First-principles data

## monoclinic NaCaMgFeSi$_{4}$O$_{12}$ (space group C2, No. 5)
r²SCAN+U (on a learned potential's structures, which DFT didn't relax again where its forces were small, with any size correction from that potential's own relaxations) results
copper interstitial migration energy along the most favorable pathway: 1.016 eV

## tetragonal ScCoAsO (space group P4/nmm, No. 129)
r2SCAN results
remark: the magnetic order is undecided
net spin moment: 0.10 μ_B/atom

## CaSc2S4 (space group Pnma)
r²SCAN+rVV10 results
elongation ratio of the Wulff shape: 1.014
Wulff shape flatness: 1.14
largest {hkl} Wulff area fraction: 37 %
Wulff-averaged surface energy: 0.88 J m-2
formation energy at a particle size of 5 nm: -2.158 eV per atom
sphericity of the Wulff shape: 0.93

## tetragonal ThRh$_{4}$B$_{4}$ (space group P4$_{2}$/nmc, No. 137), (001) surface plane
r2SCAN results
remark: on (001), C next to Th, H to B and Th
dissociative adsorption barrier of gas-phase CH$_{4}$ (r2SCAN): 0.88 eV
dissociation barrier of adsorbed CH$_{4}$ (r2SCAN): 1.12 eV
TS energy for CH$_{4}$ bond scission calculated with the r2SCAN meta-GGA: 0.88 eV
r2SCAN dissociative adsorption energy of CH$_{4}$ (adjacent fragments): 0.11 eV

## monoclinic Cu$_{2}$Ga$_{2}$TeS$_{3}$ (space group C2, No. 5)
the study of doping limits (r²SCAN, against HSE06's band edges) results
n-type doping limit (E$_{CBM}$ − E$_{F}$): 0.63 eV
p-type doping limit relative to the valence band maximum: -0.11 eV

## MoN2 (space group P-6m2), (10-12) surface
r2SCAN results
remark: may be polar
surface formation energy: 2.49 J m-2

## monoclinic SnW$_{7}$Si$_{16}$O$_{48}$ (space group C2, No. 5)
r²SCAN+U results
remark: the magnetic order is undecided
site magnetic moment (max.): 0.92 μB
saturation magnetisation μ_0M_s: 0.18 T
energy of the lowest non-ferromagnetic order relative to the ferromagnetic state: 0.0 meV per magnetic atom

## triclinic Ir$_{7}$TcN$_{16}$ (space group P1, No. 1)
HSE06 results
theoretical E$_{gap}$: 0.86 eV

## orthorhombic WNiB$_{2}$ (space group Pnma, No. 62)
r2SCAN results
E$_{form}$: -0.34 eV per atom

## orthorhombic RbGd$_{2}$CuS$_{4}$ (space group Cmcm, No. 63)
r2SCAN results
D$_{calc}$: 5.13 g/cm^3
signed distance to the hull of all other phases (positive above): -30 meV/atom
E$_{coh}$ per atom: 4.95 eV per atom

## Ca2Pd2In (space group C2/c)
r2SCAN results
D$_{calc}$: 5.90 g/cm^3
signed distance to the hull of all other phases (positive above): -34 meV/atom
E$_{coh}$ per atom: 3.72 eV per atom
electronic DOS g(E$_{F}$): 0.28 per eV per atom

## triclinic Ca$_{7}$Sn$_{16}$WO$_{32}$ (space group P1, No. 1)
r2SCAN results
theoretical E$_{gap}$: 0.22 eV

## monoclinic Ag$_{5}$Au$_{5}$Zn$_{2}$ (space group C2/m, No. 12), (31-3) surface plane
r2SCAN results
surface formation energy: 0.92 J m-2

## triclinic Hf$_{7}$Mo(P$_{2}$O$_{7}$)$_{8}$ (space group P1, No. 1)
r2SCAN results
remark: the magnetic order is undecided
net spin moment: 0.03 μ_B/atom

## eta-Ta$_{2}$N$_{3}$ (space group Pnma, No. 62), fluorine dissolved at low concentration
r2SCAN results
solution energy of F on the N site: -3.67 eV
E$_{sol}$(F_N) at the solubility limit: 0.15 eV
volume change per F atom substituting for N: 2.9 Å³

## monoclinic Ag$_{2}$In$_{2}$TeSe$_{3}$ (space group C2, No. 5), (001) surface plane
HSE06, as a correction to r²SCAN+rVV10 results
remark: from the mean of two faces 0.3 eV apart
ionization energy (HSE06): 5.76 eV
EA (HSE06, most stable surface): 4.75 eV

## hexagonal BaAg$_{3}$Zn$_{2}$ (space group P6/mmm, No. 191), (21-30) surface plane
r²SCAN+rVV10 results
work function φ: 3.13 eV

## triclinic Ca$_{7}$Co$_{6}$O$_{19}$ (space group P1, No. 1)
r2SCAN results
D$_{calc}$: 4.46 g/cm^3
E$_{coh}$ per atom: 5.09 eV per atom

## Fe3Ga2Ge4 (space group Cmcm)
r2SCAN results
volume: 14.3 A^3/atom

## rhombohedral LiAu$_{3}$Ga$_{3}$ (space group R-3, No. 148), (3-1-21) surface plane
r2SCAN results
work function φ: 3.93 eV

## orthorhombic BaTm$_{2}$Se$_{4}$ (space group Pnma, No. 62)
r2SCAN results
volume: 28.2 A^3/atom
experiment: volume 27.75 Å³/atom (110 K, diffraction)

## tetragonal ThCu$_{4}$Al$_{8}$ (space group I4/mmm, No. 139)
r²SCAN+rVV10 results
volume: 15.3 A^3/atom

## BaBi2O4 (space group C2/m)
HSE06 results
theoretical smallest direct band-gap energy E$_{g}$,dir: 3.74 eV

## triclinic Li$_{4}$Ni$_{3}$Sn$_{5}$O$_{16}$ (space group P1, No. 1)
r²SCAN+U results
volume: 10.9 A^3/atom

## HoMn2Ge2 (space group I4/mmm)
r2SCAN results
volume: 17.9 A^3/atom

## dolomite-type SrSn(BO$_{3}$)$_{2}$ (space group R-3, No. 148)
HSE06 results
net spin moment: 0.00 μ_B/atom

## tetragonal HgBeTe2 (space group I-42d)
r²SCAN+rVV10 results
compression modulus: 52 GPa

## orthorhombic BaPt$_{2}$Al (space group Pnma, No. 62)
r2SCAN results
E$_{form}$: -0.86 eV per atom

## rhombohedral NiCo$_{3}$O$_{8}$ (space group R-3m, No. 166)
r²SCAN+U+rVV10 results
site magnetic moment (max.): 1.04 μB
saturation magnetisation μ_0M_s: 0.00 T
energy of the lowest non-ferromagnetic order relative to the ferromagnetic state: -13 meV per magnetic atom

## BiCu7O12 (space group Im-3)
r2SCAN results
net spin moment: 0.00 μ_B/atom

## orthorhombic PbZn$_{2}$GeN$_{4}$ (space group Pmn2$_{1}$, No. 31)
HSE06 results
net spin moment: 0.00 μ_B/atom

## Zr2InC MAX phase (space group P63/mmc), (20-21) surface
r2SCAN results
surface formation energy: 1.84 J m-2